Computed values

Q: What does HISS give for manganese disilicide in P6₄22, #181 (remark: doubtful)?
A: The lowest zone-center optical phonon frequency (negative if imaginary) is 90.13 cm^-1.

Task: estimate the r²SCAN result for SnCr₂ in I4/mmm, #139.
Answer: DOS near EF (about ±0.2 eV) 0.792 states/eV per atom, mean Fermi velocity ⟨vF⟩ 3.439 10⁵ m/s, Hill shear modulus 93.05 GPa, Hill-averaged Young's modulus 239.8 GPa, c11 319.9 GPa and c12 105.1 GPa

Task: estimate the TM result for Pt₈Co in I4/mmm, #139.
Answer: magnetic moment per atom 0.40 μ_B/atom

Task: estimate the HSE12 result for SnRuZr in P-62m, #189 (on the lattice of ZrRuAl).
Answer: calculated energy gap 0.00 eV

Q: What does SevenNet-0 (machine-learned potential) give for distrontium germanide in Fm-3m, #225 (-1.5% uniaxial strain along [111])?
A: The E_strain is 0.365 meV/atom and the stress along the uniaxial loading direction (positive for tension) is -0.209 GPa.

Task: estimate the evGW0@r2SCAN result for strontium orthostannate in Pbam, #55.
Answer: calculated energy gap 4.44 eV
In the lab, Sr2SnO4 (Cmce) shows an optical gap of 4.6 eV (roughly, at an unstated temperature, by optical absorption).

Task: estimate the evGW@r2SCAN result for GaBP₂ in P-4m2, #115.
Answer: calculated energy gap 1.50 eV

Q: What does MS0 give for IrHf₂ in P4/mmm, #123?
A: The heat of formation is -0.63 eV/atom.